At the DFT (r2SCAN) level, AcCuGe (P6$_3$/mmc) shows a cell volume per atom of 24.0 Å³ per atom. At the VASP (PBEsol) level, 1100 °C-grown WS$_2$ + 40% MoS$_2$ alloy (anion share 0.8, Nb dopant at 10^20.43 atoms/cm³) shows a log10 hole carrier concentration (cm-3) of 20.43, a log₁₀ solid solubility (cm⁻³) of 20.94 and a chemical potential excess over saturation of -0.380 eV. At the DFT (r2SCAN) level, Cs$_2$PdPt$_2$S$_4$ (Fmmm) shows a cell volume per atom of 27.3 Å³ per atom. At the DFT-PBE level, the (110) face of K$_2$Au (I4/mcm) (remark: perhaps lowered by a distortion) shows a surface energy σ of 0.15 J m-2. At the DFT-PBE level, the (001) face of BaRhGa (P4/nmm) shows a surface energy σ of 0.15 J m-2. According to BEEF-vdW, CeNiGa$_2$ (Cmmm) has a density of 7.18 g cm⁻³ and a total density of states (TDOS) at E$_F$ of 1.67 per eV per atom. According to r2SCAN+rVV10, Ni$_2$NbSe$_6$ (P$\bar{3}$m1) has a density of 6.40 g cm⁻³, an E$_{hull}$ (compound itself excluded from the hull) of 37 meV/atom, a cohesive energy of 4.18 eV/atom and a total density of states (TDOS) at E$_F$ of 0.49 per eV per atom. According to DFT (r2SCAN), GdBO$_3$ (Pnma) has a cell volume per atom of 11.1 Å³ per atom. Experiment gives GdBO3 (P63/mmc) a volume of 12.60 Å³/atom (diffraction). At the the study of a defect (r2SCAN+rVV10, against HSE06's band edges) level, the H interstitial in CsPb$_2$F$_5$ (I4/mmm) shows a defect formation enthalpy at mid-gap E$_F$ under the growth conditions most favourable to the defect of 0.99 eV. According to our DFT code (r2SCAN), SiC (polytype 4H, dopant Ga, dopant concentration 10^18.5/cm³, growth temp. 1525 °C, anion share 0.8) (remark: an upper limit) has a common logarithm of the compensating charge per cubic centimetre of 12. At the PBE phonon scattering with HSE06-matched bands in an energy-diffusion equation level, 1.5 µm of GeSi, doped to 1e15 cm⁻³ shows an electron drift velocity at breakdown of 0.795 10⁷ cm/s. According to r2SCAN+rVV10, the (0001) face of lucabindiite (KAs$_4$O$_6$Cl) has an E$_{vac}$ − E$_{VBM}$ (semilocal DFT) of 6.59 eV and an electron affinity E$_{ea}$ calculated with a semilocal XC functional of 2.74 eV.